Calculated properties

formula & space group & theory & E$_f$ [eV/atom] & experiment \\
\hline
YIrTe & F$\bar{4}$3m & r2SCAN meta-GGA & -1.0 & - \\
Ba2PtZnGe2 & P-6m2 & r2SCAN meta-GGA & -0.7 & - \\
Li$_3$B$_4$ & R$\bar{3}$m & r2SCAN+rVV10 & -0.1 & - \\
K$_2$GeCl$_4$F$_2$ & C2/m & r2SCAN meta-GGA & -2.0 & - \\
HgMoO$_4$ (mercuric molybdate) & I4$_1$/a & r2SCAN+D4 & -1.6 & - \\
Li$_2$PbS$_2$ & P$\bar{3}$m1 & r2SCAN+rVV10 & -1.1 & - \\
Rb2W4O13 & Pbcm & r2SCAN meta-GGA & -2.4 & - \\
NbCrP & Pnma & DFT (PBE) & -0.7 & - \\
BaCuScTe$_3$ & Cmcm & HSE06 hybrid DFT & -1.4 & - \\
AgHgGaSe3 & C2 & r2SCAN+rVV10 & -0.4 & - \\
alpha-hafnium nitride iodide & - & HSE06+D3 & -1.6 & - \\
Hf2N2S & P63/mmc & r2SCAN meta-GGA & -2.0 & - \\
ZrGeO$_4$ (zirconium orthogermanate) & I4$_1$md & r2SCAN meta-GGA & -2.6 & - \\
KLa5Ti5O18 & R3 & r2SCAN meta-GGA & -3.5 & - \\
gamma′-gallium monoselenide & R$\bar{3}$m & optB88-vdW & -0.6 & GaSe (phase not stated): formation enthalpy = -0.824 eV/atom (298 K) \\
WO3 & Ima2 & r2SCAN meta-GGA & -2.3 & WO3 (P21/c): formation enthalpy = -2.183 eV/atom (298 K, Kubaschewski thermochemical tables) \\